{"formula": "lithium niobate-type MgTiO3", "xc": "rigid-ion Morse (force field)", "bulk modulus K [GPa]": 195, "measured": "MgTiO3 (R-3): bulk modulus 161 GPa (single crystal, high-pressure single-crystal X-ray diffraction)"}